rev-vdW-DF2 predicts that GeBi$_2$Sb$_2$Te$_7$ in P-3m1 (remark: doubtful: the gap is so narrow that the bands may be inverted) has a mean electron effective mass of 0.10 m_e.
PBEsol gives CdSi4 in Fmmm a density of 4.026 g/cm³, a mean distance to the nearest neighbour of 2.434 Å, a lattice constant a of 4.827 Å, a lattice constant b of 5.939 Å, a lattice constant c of 12.94 Å and a mean distance from the Cd site to its 8 nearest neighbours of 3.056 Å.
HSE06+D3(BJ) gives α-rhombohedral boron a computed band gap of 2.11 eV. Measurements on B (phase not stated) find a band gap of 1.6 eV.
LDA gives TeSe$_3$ in P4/mmm a lowest optical phonon at the zone centre (negative if imaginary) of 63.43 cm⁻¹.
HSE06@PBE predicts that wurtzite magnesium oxide has a computed smallest direct gap of 5.069 eV. In experiments on MgO (magnesia, Fm-3m), the band gap is 7.8 eV.
PBE predicts that KNbSe3 in R3m has a formation energy of -0.80 eV/atom.
PBE+D4 gives ordered In$_{0.5}$Ga$_{0.5}$Se$_{0.5}$Te$_{0.5}$ in R3m (remark: doubtful) a shear modulus (Hill average) of 16.74 GPa, a Young's modulus (Hill average) of 42.37 GPa, an elastic constant C11 of 66.62 GPa, an elastic constant C12 of 20.13 GPa, an elastic constant C13 of 14.25 GPa and an elastic constant C33 of 46.07 GPa.
MACE-MPA-0 (machine-learned potential) gives InKOSe in Pmm2 a formation energy of -1.14 eV/atom.
WC gives ordered Sc$_{0.75}$In$_{0.25}$N in Cmmm (+2.4% isotropic strain within the (001) plane) a hole mass (harmonic mean over directions) of 0.351 m_e.
MACE-MPA-0 (machine-learned potential) gives AlGa$_2$Sb$_3$ in I-4m2 (-1% isotropic strain within the (001) plane) an energy relative to the unstrained cell of 1.275 meV/atom and a mean in-plane stress, positive in tension of -0.691 GPa.
LDA gives AlGaBAs$_3$ in P3m1 ((0001) in-plane biaxial strain of +1.6%, no out-of-plane cell relaxation) a computed band gap of 0.22 eV.
PBEsol gives CsCl-type ruthenium aluminide a density of states within about 0.2 eV of the Fermi level of 0.773 states/eV per atom, a mean Fermi velocity of 5.686 10⁵ m/s, a shear modulus (Hill average) of 116.9 GPa, a Young's modulus (Hill average) of 297.9 GPa, an elastic constant C11 of 342.0 GPa and an elastic constant C12 of 159.8 GPa. As measured, RuAl (Pm-3m) has a shear modulus of 106 GPa (polycrystal, experimental column of Table 8) and a Young's modulus of 271 GPa (polycrystal, experimental column of Table 8).
PBE gives AlPtMo$_6$ in Pm-3 (+3% axial strain in the [110] direction) a density of states within about 0.2 eV of the Fermi level of 0.559 states/eV per atom.
PBE predicts that HfTi4C2N3 in Imm2 (+2% biaxial strain in the (001) plane) has a volume of 10.6 Å³/atom.
PBEsol gives NiPtV$_2$Si$_2$ in R3m a volume of 14.6 Å³/atom.
PBEsol gives Cr6CdGe in Pm-3 (-1.6% biaxial strain in the (001) plane) a density of states within about 0.2 eV of the Fermi level of 0.685 states/eV per atom, an energy relative to the unstrained cell of 9.032 meV/atom and a mean in-plane stress, positive in tension of -7.414 GPa.
PBE gives cubic CrPbO$_3$ (lattice fixed to that of PbTiO$_3$) a mean distance to the nearest neighbour of 2.149 Å and a mean distance from the Cr site to its 6 nearest neighbours of 1.984 Å.
PET-OMat-S (machine-learned potential) gives CsSrGa4H4 in P2/m (remark: without LO-TO splitting) a highest zone-center phonon frequency of 1433 cm-1.
PBE predicts that ScCoP in Pnma has a volume of 13.7 Å³/atom.
r2SCAN predicts that Pt$_3$Co$_2$Si$_{10}$ in I4/mmm (-2.4% isotropic strain within the (001) plane) has a computed band gap of 0.00 eV.
PBE predicts that Nb$_3$Sr$_2$BaO$_9$ in P4/mmm (+1.6% isotropic strain within the (110) plane) has a density of states within about 0.4 eV of the Fermi level of 0.256 states/eV per atom and a mean in-plane stress, positive in tension of 4.488 GPa.
PBEsol gives titanium aluminide (TiAl) in P4/nmm (+1% axial strain in the [110] direction) a volume of 16.1 Å³/atom.
MACE-MPA-0 (machine-learned potential) predicts that Ga2AlAsSb2 in P3m1 (remark: without LO-TO splitting) has a highest zone-center phonon frequency of 296 cm-1.
PBEsol predicts that Ag$_5$In$_3$O$_4$ in C2/m (12 GPa) has a longest distance from O to its first shell of neighbours of 2.111 Å and a change in volume of -12.60 %.
PBEsol gives ordered Sc$_{0.25}$Ga$_{0.75}$N in Pm-3m ((110) in-plane biaxial strain of +1.5%, no out-of-plane cell relaxation) an energy relative to the unstrained cell of 6.972 meV/atom and a mean in-plane stress, positive in tension of 7.484 GPa.
SevenNet-0 (machine-learned potential) predicts that SnCuAg$_2$ in P3m1 (5 GPa) has a volume of 17.8 Å³/atom.
r2SCAN gives Al$_2$SrSi$_2$ in P-3m1 a density of states within about 0.2 eV of the Fermi level of 0.084 states/eV per atom.
PBE0@PBE gives MgZn3O4 in Pm (+1.5% shear strain between [001] and [100]) a computed smallest direct gap of 3.846 eV. In experiments on Mg0.25Zn0.75O (alloy, wurtzite, P63mc), the band gap is 3.8 eV (film, 300 K, optical absorption).
MACE-MPA-0 (machine-learned potential) predicts that W3MoO12 in Pmm2 (+1.5% biaxial strain in the (100) plane) has a volume of 14.8 Å³/atom.
LAK predicts that NbSi in Cmmm has a computed band gap of 0.00 eV.
PBE predicts that BaSrTi2O6 in Fm-3m (+1.12% shear strain between [001] and [110]) has a mean electron effective mass of 0.60 m_e.
WC gives VMoN$_2$ in P4/mmm (lattice fixed to that of ZrVN$_2$) a density of states within about 0.2 eV of the Fermi level of 0.915 states/eV per atom and a mean Fermi velocity of 3.273 10⁵ m/s.